Calculated properties

1. Y2NClI2 (P-4m2, No. 115): HSE06@PBE calculated smallest direct gap 1.602 eV
2. AgCu2Sn (F-43m, No. 216), on the lattice of AgCu2Ga: PBEsol calculated band gap 0.0 eV
3. wurtzite SiGe (P63mc): AM05 (remark: doubtful: it includes the strain energy of another functional's geometry) energy relative to the Pmma structure 16.22 meV/atom
4. C14 Laves phase TaCo2, no spin: PBE calculated band gap 0.0 eV
5. TiAl2 (Cmmm, No. 65), -1% uniaxial strain along [010]: PBE volume 16 Å³/atom; vs experiment: unstrained TiAl2 (Cmmm): volume = 16.09 Å³/atom (diffraction)
6. ordered GaAs0.5Sb0.5 (Pmm2, No. 25), -1% biaxial strain in the (001) plane: PBE lattice constant a 4.198 Å, lattice constant b 12.64 Å, lattice constant c 6.013 Å, density 5.247 g/cm³, mean distance to the nearest neighbour 2.548 Å, shortest distance from Sb to its first shell of neighbours 2.634 Å
7. ordered Ge0.2Si0.8C (R3m, No. 160): PET-MAD-S 1.6 (machine-learned potential) formation energy -0.2 eV/atom
8. YCuCr3O8 (P3m1, No. 156): PBE+U volume 12 Å³/atom